Computed values

PET-OMat-S (machine-learned potential) gives tetragonal HfMoNi₂Ge₄ (P4mm, tetragonal) a volume of 15.2 Å³ per atom. In the lab, unstrained Ag2O3 (Fdd2) shows a volume of 12.36 Å³/atom (diffraction). SevenNet-l3i5+D3(BJ) (machine-learned potential) predicts that orthorhombic silver sesquioxide (Fdd2, orthorhombic) (-1.5% uniaxial strain along [001]) has a volume of 12.7 Å³ per atom. HSE06 predicts that orthorhombic ZrNbWPd (Immm, orthorhombic) (+2% uniaxial strain along [010]) has a volume of 17.3 Å³ per atom. r2SCAN-L gives hexagonal HfNiP (P6̄m2, hexagonal) (+1.2% biaxial strain in the (0001) plane) a volume of 14.6 Å³ per atom. r2SCAN+SOC predicts that rhombohedral Ge₄C (R3m, rhombohedral) has a volume of 18.4 Å³ per atom. HISS predicts that tetragonal Fe₄ZrSi₃ (P4/mmm, tetragonal) has a volume of 11.1 Å³ per atom. r2SCAN+rVV10 predicts that rhombohedral AsScSeTe₂ (R3̄m, rhombohedral) has a volume of 27.3 Å³ per atom. r2SCAN predicts that monoclinic LaSeO₃Cl (P2₁/m, monoclinic) has a volume of 23.6 Å³ per atom. MS-PBEl gives rhombohedral BaRh₂Cu (R3̄m, rhombohedral) a volume of 22.9 Å³ per atom. r2SCAN-L predicts that tetragonal Pt₂Pd₃ (I4/mmm, tetragonal) (+1% biaxial strain in the (110) plane) has a volume of 15.5 Å³ per atom. MS-B86bl predicts that orthorhombic Ba₂PbF₆ (Immm, orthorhombic) has a volume of 19.7 Å³ per atom. r2SCAN+D3(BJ)-ATM gives W3Mo (Cmmm) a volume of 15.7 Å³ per atom.